First-principles data

| compound | symmetry | case | theory | remark | result | experiment |
|---|---|---|---|---|---|---|
| Al₂NiRu | P4/mmm | (001) biaxial strain, ε = -1% | r2SCAN meta-GGA | - | near-Fermi-level density of states (DOS, window half-width ≈ 0.2 eV) 0.329 states/eV per atom; avg. Fermi velocity vF 5.591 10⁵ m/s | - |
| ZrHfN₂ | P6̄m2 | - | DFT-LDA | - | near-Fermi-level density of states (DOS, window half-width ≈ 0.2 eV) 0.274 states/eV per atom; avg. Fermi velocity vF 5.926 10⁵ m/s | - |
| W4Ti | R-3m | - | rev-vdW-DF2 | - | near-Fermi-level density of states (DOS, window half-width ≈ 0.2 eV) 0.439 states/eV per atom | - |
| TiHfB₂ | Pmc2₁ | (001) biaxial strain, ε = -1.5% | DFT (PBEsol) | - | near-Fermi-level density of states (DOS, window half-width ≈ 0.2 eV) 0.493 states/eV per atom; energy relative to the unstrained structure 7.847 meV/atom; average of the two in-plane principal stresses (tension taken as positive) -7.404 GPa | - |
| SbSe3 | P4/mmm | - | PBE+D3(BJ) | - | near-Fermi-level density of states (DOS, window half-width ≈ 0.2 eV) 0.562 states/eV per atom | - |
| CuNi₄Co₂Fe | Pmm2 | - | vdW-DF2 | - | near-Fermi-level density of states (DOS, window half-width ≈ 0.2 eV) 0.847 states/eV per atom; degree of spin polarisation around EF -65.25 %; largest atomic spin magnetic moment 2.616 Bohr magnetons | - |
| β-Ni₂ThP₂ | - | - | r²SCAN+rVV10 | - | near-Fermi-level density of states (DOS, window half-width ≈ 0.2 eV) 0.418 states/eV per atom | - |
| In2B3Sb5 | Fmm2 | at 0.5 GPa | DFT-LDA | - | near-Fermi-level density of states (DOS, window half-width ≈ 0.2 eV) 0.413 states/eV per atom | - |
| TiNb₂Hf₂C₅ | R3m | - | DFT (PBE) | - | near-Fermi-level density of states (DOS, window half-width ≈ 0.2 eV) 0.295 states/eV per atom | - |
| SiGe | P6₃/mmc | - | DFT (PBEsol) | doubtful | near-Fermi-level density of states (DOS, window half-width ≈ 0.2 eV) 0.337 states/eV per atom; avg. Fermi velocity vF 11.96 10⁵ m/s | - |
| Ir2CoAl | P3m1 | - | LDA (VWN) | - | near-Fermi-level density of states (DOS, window half-width ≈ 0.2 eV) 1.126 states/eV per atom; avg. Fermi velocity vF 2.700 10⁵ m/s; degree of spin polarisation around EF -2.29 %; largest atomic spin magnetic moment 0.874 Bohr magnetons | - |
| La2TiInO6 | P4/mmm | - | revPBE | doubtful | near-Fermi-level density of states (DOS, window half-width ≈ 0.2 eV) 0.468 states/eV per atom | - |
| LiInOTe | Pmm2 | -0.75% biaxial strain in the (001) plane | DFT (PBEsol) | - | near-Fermi-level density of states (DOS, window half-width ≈ 0.2 eV) 0.267 states/eV per atom; avg. Fermi velocity vF 4.646 10⁵ m/s; energy relative to the unstrained structure 0.374 meV/atom; average of the two in-plane principal stresses (tension taken as positive) -0.269 GPa | - |
| CuNi | C2/m | uniaxially strained by +1.2% along [010] | DFT-LDA | doubtful | near-Fermi-level density of states (DOS, window half-width ≈ 0.2 eV) 1.033 states/eV per atom | - |
| Zr₃TaC₂Ge₂ | Cmm2 | - | TPSS | - | near-Fermi-level density of states (DOS, window half-width ≈ 0.2 eV) 0.512 states/eV per atom | - |
| Sn₅C₄Ge | R3m | - | r²SCAN+rVV10 | - | near-Fermi-level density of states (DOS, window half-width ≈ 0.2 eV) 0.300 states/eV per atom | - |
| In₅PSb₄ | R3m | - | PW91 | doubtful | near-Fermi-level density of states (DOS, window half-width ≈ 0.2 eV) 0.046 states/eV per atom | - |
| PbSnGe₂ | P4̄m2 | - | DFT (PBEsol) | doubtful | near-Fermi-level density of states (DOS, window half-width ≈ 0.2 eV) 0.138 states/eV per atom | - |
| ZrGa2-type Al₂Ti | - | - | SCAN | - | near-Fermi-level density of states (DOS, window half-width ≈ 0.2 eV) 0.397 states/eV per atom | - |
| Sn₂Ni₃Sb₂ | Cm | - | DFT (PBE) | - | near-Fermi-level density of states (DOS, window half-width ≈ 0.2 eV) 0.415 states/eV per atom | - |
| Sn₂AgCo | Pmn2₁ | - | AM05 | - | near-Fermi-level density of states (DOS, window half-width ≈ 0.2 eV) 0.441 states/eV per atom | - |
| Hf4Al2CN | P-3m1 | +1.5% biaxial strain in the (0001) plane | DFT (PBEsol) | - | near-Fermi-level density of states (DOS, window half-width ≈ 0.2 eV) 0.347 states/eV per atom; energy relative to the unstrained structure 5.995 meV/atom; average of the two in-plane principal stresses (tension taken as positive) 4.023 GPa | - |
| WGeSi | I4mm | - | DFT (PBE) | - | near-Fermi-level density of states (DOS, window half-width ≈ 0.2 eV) 0.179 states/eV per atom; avg. Fermi velocity vF 4.714 10⁵ m/s | - |
| ZrVCN | P3m1 | - | r2SCAN meta-GGA | - | near-Fermi-level density of states (DOS, window half-width ≈ 0.2 eV) 0.391 states/eV per atom; avg. Fermi velocity vF 3.627 10⁵ m/s; degree of spin polarisation around EF 18.57 %; largest atomic spin magnetic moment 0.675 Bohr magnetons | - |
| bcc Fe | Im3̄m | - | r2SCAN meta-GGA | - | near-Fermi-level density of states (DOS, window half-width ≈ 0.2 eV) 0.696 states/eV per atom; avg. Fermi velocity vF 4.465 10⁵ m/s; degree of spin polarisation around EF -50.03 %; largest atomic spin magnetic moment 2.685 Bohr magnetons | ordered moment 2.2 μB (for Fe, neutron scattering) |
| GaSb₃N₄ | P4̄3m | - | DFT-LDA | - | near-Fermi-level density of states (DOS, window half-width ≈ 0.2 eV) 0.502 states/eV per atom | - |
| MoZrHf₂N₄ | P3m1 | uniaxially strained by +2.4% along [112̄0] | DFT (PBE) | - | near-Fermi-level density of states (DOS, window half-width ≈ 0.2 eV) 0.363 states/eV per atom | - |
| Pt₂VSe₄Te₂ | P3̄m1 | pressure: 4 GPa | vdW-DF-cx | - | near-Fermi-level density of states (DOS, window half-width ≈ 0.2 eV) 0.468 states/eV per atom; degree of spin polarisation around EF 68.21 %; largest atomic spin magnetic moment 1.686 Bohr magnetons | - |
| InTaSe₂ | P6̄m2 | - | optB88-vdW | - | near-Fermi-level density of states (DOS, window half-width ≈ 0.2 eV) 0.444 states/eV per atom; avg. Fermi velocity vF 4.471 10⁵ m/s | - |
| V2CSi | R-3m | - | DFT (PBEsol) | - | near-Fermi-level density of states (DOS, window half-width ≈ 0.2 eV) 0.980 states/eV per atom; avg. Fermi velocity vF 2.834 10⁵ m/s | - |
| Mg₂AuNi | P4/mmm | - | DFT (PBE) | - | near-Fermi-level density of states (DOS, window half-width ≈ 0.2 eV) 0.456 states/eV per atom; avg. Fermi velocity vF 6.741 10⁵ m/s | - |
| MnFePtAl | F-43m | - | DFT (PBE) | - | near-Fermi-level density of states (DOS, window half-width ≈ 0.2 eV) 0.558 states/eV per atom; avg. Fermi velocity vF 1.578 10⁵ m/s; degree of spin polarisation around EF 86.63 %; largest atomic spin magnetic moment 2.872 Bohr magnetons | - |